First-principles data

inverse spinel MgIn2S4 (Imma) by HSE → computed smallest direct gap 2.04 eV
hexagonal Zr2WC3 (P63/mmc) by r²SCAN → net magnetization 0.00 μB/atom
hexagonal NaMo3Te3 (P63/m), H at an interstitial site (H_i) by r2SCAN+rVV10 (remark: may include the filling of a band) → binding energy E_b of one inserted H atom -0.45 eV
Y5TaWO12 (P-1) by r²SCAN → bulk modulus 167 GPa
orthorhombic BiSc5Te4 (Immm), (001)-oriented surface by r2SCAN+rVV10 → surface formation energy 0.75 J/m2
famatinite (Cu3SbS4) by HSE → V/N 19.7 A^3/atom; vs expt.: volume 19.55 Å³/atom (diffraction)
cubic TiOsIrGa (F-43m) by r²SCAN → V/N 14.1 A^3/atom
tetragonal Zr2Ge (I4/mcm), (111)-oriented surface by r²SCAN → surface formation energy 2.03 J/m2
orthorhombic YGe2VTe6 (Fdd2) by r²SCAN → maximum local magnetic moment 1.97 Bohr magnetons, μ_0M_s 0.00 T, absolute DOS spin polarization at E_F 0.00 %, FM stabilisation energy against the most favourable competing order -6 meV per magnetic atom
orthorhombic Sm2HfN3 (Immm) by r²SCAN → heat of formation -1.57 eV per atom
rhombohedral ScSb4Te2 (R-3m) by r2SCAN+D4 → area-weighted mean surface energy from the Wulff construction 0.38 J/m2, dominant facet family's share of the equilibrium crystal shape (ECS) area 53 %, flatness of the equilibrium crystal shape 1.6, degree of elongation of the equilibrium particle shape 1, equilibrium crystal shape (ECS) sphericity Ψ 0.85, nanoparticle formation energy (size 5 nm) -0.400 eV per atom
trigonal TiCd2 (P-3m1) by GGA-PBEsol → modulus of rigidity 18 GPa, Young's modulus 49 GPa